Mg$_{2}$Sc$_{6}$O [Fm$\bar{3}$m, no. 225], under an applied pressure of 3 GPa by r²SCAN -> V/N 20 Å³/atom
Mn [P6$_{3}$/mmc, no. 194], under an applied pressure of 10 GPa by MEAM (force field) -> V/N 12 Å³/atom [measured: Mn (I-43m) at ambient pressure: volume = 12.21 Å³/atom (298 K, diffraction)]
hcp Rh by GGA-PBEsol -> V/N 14 Å³/atom [measured: Rh (Fm-3m): volume = 13.75 Å³/atom (diffraction)]
PtAgB$_{2}$F$_{8}$ [P$\bar{3}$m1, no. 164] by SevenNet-l3i5 (machine-learned potential) -> V/N 14 Å³/atom
NiRu$_{4}$Al$_{5}$ [P3m1, no. 156] by PET-OMat-S (machine-learned potential) -> V/N 14 Å³/atom
ZrCrIr$_{6}$ [P4/mmm, no. 123] by LDA -> V/N 14 Å³/atom
Ta$_{5}$VRhNi [Pmm2, no. 25] by GGA-PBEsol -> V/N 16 Å³/atom
Li$_{2}$HgSiSe$_{4}$ [I$\bar{4}$2m, no. 121] by WC -> V/N 24 Å³/atom
K4Cd4As2BiSb [I4mm] by HSE -> V/N 31 Å³/atom
Y2ReRu2 [Immm] by MACE-MPA-0 (machine-learned potential) -> V/N 21 Å³/atom
Ta$_{3}$Ni$_{4}$ [I4/mmm, no. 139] by MACE-MPA-0 (machine-learned potential) -> V/N 14 Å³/atom
C2H7N3O2 [P-1], +1.2% biaxial strain in the (010) plane by r2SCAN+D3(BJ) -> V/N 8 Å³/atom [measured: unstrained C2H7N3O2 (P-1): volume = 7.98 Å³/atom (293 K, diffraction)]
ordered Ga$_{0.5}$Al$_{0.5}$P [P3m1, no. 156] by GFN1-xTB (tight binding) -> V/N 22 Å³/atom
In$_{3}$GaP$_{2}$Sb$_{2}$ [Amm2, no. 38] by MACE-MPA-0 (machine-learned potential) -> V/N 30 Å³/atom
Ru$_{4}$Cu$_{3}$Ag$_{2}$ [Imm2, no. 44], under an applied pressure of 2 GPa by r²SCAN -> V/N 14 Å³/atom
Fe$_{5}$Pt$_{4}$Ni [P4/mmm, no. 123], [001] axis strained uniaxially by +1.5% by HSE (remark: doubtful: the cell isn't fully relaxed) -> V/N 14 Å³/atom